Computed values

Task: estimate the SevenNet-0 (machine-learned potential) result for KBiSe2 (space group P4/mbm, no. 127).
Answer: volume 31.9 Å³/atom
Experimentally, KBiSe2 (R-3m) has a volume of 30.22 Å³/atom (298 K, diffraction).

Q: What does HSE06 give for Sr2SnS3 (space group C2/c, no. 15)?
A: The volume is 26.7 Å³/atom.

Task: estimate the WC result for Ti2Ag (space group I4/mmm, no. 139).
Answer: volume 16.7 Å³/atom

Task: estimate the r2SCAN+rVV10 result for Zr2Al3Ni (space group R-3m, no. 166).
Answer: volume 16.4 Å³/atom